DFT-r2SCAN gives fluorite-type strontium fluoride (started as fluorite) a ΔE_f of -4.26 eV atom⁻¹. Experimentally, it has a formation enthalpy of -290.9 kcal/mol (CaF2 type, 298 K).
DFT (LDA) predicts that Mo2BGa in No. 194 has an average DOS within approximately ±0.2 eV of the Fermi level of 0.520 states/eV per atom.
MS2 predicts that YScNi2Al4 intermetallic in No. 38 has an average DOS within approximately ±0.2 eV of the Fermi level of 0.442 states/eV per atom.
SCAN gives Nb3Ru intermetallic in No. 225 (at 5 GPa) an average DOS within approximately ±0.2 eV of the Fermi level of 0.544 states/eV per atom and a mean Fermi velocity ⟨v_F⟩ of 5.665 10⁵ m/s.
rev-vdW-DF2+SOC gives Ta3TiV2Cu2 intermetallic in No. 25 a magnetization M of 0.12 μB per atom.
DFT-r2SCAN predicts that RbScTe2 (rubidium scandium telluride) in No. 166 has a calculated VBM–CBM gap of 1.19 eV.
SOGGA11 predicts that ordered GaAs0.5Sb0.5 in No. 166 has an atomic volume of 21.5 Å3/atom.
MACE-MPA-0 (machine-learned potential) gives LaCu2Zn2B (lanthanum copper zinc boride) in No. 123 an atomic volume of 16.1 Å3/atom.
PBEsol+DMFT predicts that NbTi3CN3 in No. 156 has a largest lasting magnetic moment of any d shell in the paramagnetic regime of 0.214 μB, a largest unscreened (instantaneous) d-shell local moment of 1.631 μB and a quasiparticle mass enhancement 1/Z of 1.233.
rMS-RPBEl predicts that Mg3Ca intermetallic in No. 221 (remark: doubtful) has a mean Fermi velocity ⟨v_F⟩ of 7.799 10⁵ m/s.
DFT (LDA) gives MgYAgAu intermetallic in No. 139 a B_0 of 96 GPa.
DFT-r2SCAN predicts that ordered MnIn0.5Ga0.5 in No. 123 has an average DOS within approximately ±0.2 eV of the Fermi level of 0.637 states/eV per atom, a mean Fermi velocity ⟨v_F⟩ of 4.248 10⁵ m/s, a spin polarization ratio near the Fermi energy of -50.65 % and a maximum atom-resolved spin moment of 3.766 μB.
DFT (LDA) predicts that ordered AlP0.4As0.2Sb0.4 in No. 160 (remark: doubtful: it includes the strain energy of another functional's geometry) has a ΔE_f of -0.34 eV atom⁻¹.
AM05 predicts that B20 nickel monosilicide (-1% biaxial strain in the (001) plane) has an atomic volume of 11.0 Å3/atom. When unstrained NiSi (Pnma) is measured, the volume is 12.10 Å³/atom (diffraction).
DFT-PBEsol predicts that Ca3STe2 in No. 139 has a calculated VBM–CBM gap of 1.38 eV.
DFT-PBEsol predicts that Ti6SiAs in No. 200 has a calculated VBM–CBM gap of 0.00 eV.